TaNbMo2Al12 (space group Pmmm), -3.6% uniaxial strain along [100] / MACE-MPA-0 (machine-learned potential) / volume 15 A^3/atom
Ti₄NbC₂N₃ (space group R3m) / TPSS / density of states N(E) averaged over approximately EF ± 0.2 eV 0.387 states/eV per atom
FeNiAgPb (space group P4mm) / PET-OMat-S (machine-learned potential) / Hill-averaged shear modulus GH 8.02 GPa / Young's modulus (Voigt–Reuss–Hill average) 23.28 GPa / C11 81.53 GPa / C12 80.06 GPa / C13 70.27 GPa / C33 104.5 GPa
TeSe₅ (space group P1), -3% strain along the [001] axis, no transverse cell relaxation / HSE06 / calculated E_gap 0.9 eV
NiAs-type MnSe (space group P6₃/mmc), biaxially strained by -2% in the (0001) plane / PET-OMat-S (machine-learned potential) / volume 18 A^3/atom; vs experiment: unstrained MnSe (P63mc): volume = 24.70 Å³/atom (diffraction)
tin cadmium oxide Sn₅CdO₆ (space group Pm) / LDA / calculated E_gap 0.0 eV
Cs4Au6S5 (space group P31m), +1.5% uniaxial strain along [0001], other dimensions held / PBEsol / calculated Eg (direct) 2.248 eV
K (space group Im-3m) / PBEsol / calculated density 0.916 g/cm3 / avg. NN distance rNN 4.515 Å / a 5.213 Å / average distance from the K site to its 8 nearest neighbors 4.515 Å; vs experiment: density = 0.86 g/cm³ (cubic, 293 K), a = 5.344 Å (bcc, 298 K)
iron cobalt boride Fe₃CoB₂ (space group Fmm2), biaxially strained by +1.6% in the (010) plane / LDA / density of states N(E) averaged over approximately EF ± 0.2 eV 0.773 states/eV per atom / degree of spin polarisation around EF -1.24 % / maximum local spin moment 1.600 Bohr magnetons / E(ε) − E(0) 7.013 meV atom⁻¹ / average in-plane stress (tensile positive) 8.391 GPa
Na₄Sb₃Br₃ (space group Cm) / PBEsol / volume 30 A^3/atom
intermetallic AuCdSn₂ (space group P6̄m2), [112̄0] axis strained uniaxially by -1.2% / SevenNet-l3i5 (machine-learned potential) / volume 26 A^3/atom
ordered Cd₀.₅Mg₀.₅Te (space group P3m1) / PBE / volume 35 A^3/atom